Compound, Symmetry, System, Theory, Remark, Result, experiment
CO2, No. 136, under 2 GPa pressure, r2SCAN+rVV10, doubtful, a 3.988 Å; volume change -11.48 %, -
α-NbO2, I41/a, at 6 GPa, HSE06, -, a 13.59 Å; length of lattice vector c 5.902 Å; calculated density 6.086 g/cc; average nearest-neighbor distance ⟨dNN⟩ 1.937 Å; minimum first-shell coordination distance d_min of O 1.906 Å; longest O bond length in the first coordination shell 2.147 Å, "NbO2 (I41/a) at ambient pressure: density = 5.9 g/cm³ (X-ray); NbO2 (low-temperature tetragonal, I41/a) at ambient pressure: a = 13.7, c = 5.987 Å (298 K)"
intermetallic Zr3Cu, No. 221, -, r2SCAN, -, a 4.302 Å; calculated density 7.033 g/cc; average nearest-neighbor distance ⟨dNN⟩ 3.042 Å, -
Sr2Ba2Se3Te, No. 139, under 2 GPa pressure, HSE06, -, a 6.509 Å; length of lattice vector c 12.87 Å; calculated density 4.963 g/cc; average nearest-neighbor distance ⟨dNN⟩ 3.181 Å; minimum first-shell coordination distance d_min of Ba 3.216 Å; longest Ba bond length in the first coordination shell 3.254 Å, -
YFeB (yttrium iron boride), No. 129, under 4 GPa pressure, PBEsol, -, a 3.470 Å; length of lattice vector c 7.346 Å; calculated density 5.840 g/cc; average nearest-neighbor distance ⟨dNN⟩ 2.264 Å; minimum first-shell coordination distance d_min of B 2.020 Å; longest B bond length in the first coordination shell 2.020 Å, -
Al2In3Sb2As3, No. 44, (010) in-plane biaxial strain of +2%, r2SCAN, -, a 4.405 Å; lattice parameter b 4.285 Å; length of lattice vector c 31.17 Å; calculated density 4.893 g/cc; average nearest-neighbor distance ⟨dNN⟩ 2.646 Å; minimum first-shell coordination distance d_min of As 2.536 Å, -
brannerite-type ZnV2O6, C2/m, -2% uniaxial strain along [001], r2SCAN, -, a 9.265 Å; lattice parameter b 3.525 Å; length of lattice vector c 6.441 Å; calculated density 4.494 g/cc; average nearest-neighbor distance ⟨dNN⟩ 1.745 Å; minimum first-shell coordination distance d_min of O 1.668 Å, "ZnV2O6 (C2/m): a = 9.245, b = 3.528, c = 6.573 Å (powder XRD, on the paper's own axes); unstrained ZnV2O6 (C2): density = 4350 kg/m³"
Ti2SnSe6 (titanium tin selenide), No. 12, -, r2SCAN+rVV10, -, a 16.43 Å; lattice parameter b 3.657 Å; length of lattice vector c 7.560 Å; calculated density 5.218 g/cc; average nearest-neighbor distance ⟨dNN⟩ 2.562 Å; angle between the a and c axes of the conventional cell 105.3 °, -